| Formula | Symmetry | Case | Method | Calculated lowest direct bandgap [eV] | experiment |
|---|---|---|---|---|---|
| ordered Hf0.5Ti0.5O2 | No. 119 | - | GW (G₀W₀@PBE) | 4.350 | - |
| aluminium phosphate | No. 82 | -0.75% (001) biaxial strain | optB88-vdW | 5.774 | - |
| Cd5HgS6 | No. 156 | [0001]–[11-20] shear strain: +2.25% | GLLB-SC | 1.640 | - |
| zinc silicon nitride | No. 160 | - | r2SCAN | 1.139 | - |
| GeSi5 | Imm2 | +1% uniaxial strain along [001] | HSE06@PBE | 1.679 | - |
| zinc telluride | - | +0.75% (001) biaxial strain | HSE06@PBE | 2.123 | unstrained ZnTe (F-43m): band gap 2.39 eV (2 K) |
| Ge2N2O | Cmc21 | +1.5% biaxial strain in the (001) plane | LAK | 3.118 | - |
| Se5O | No. 5 | - | r2SCAN | 1.342 | - |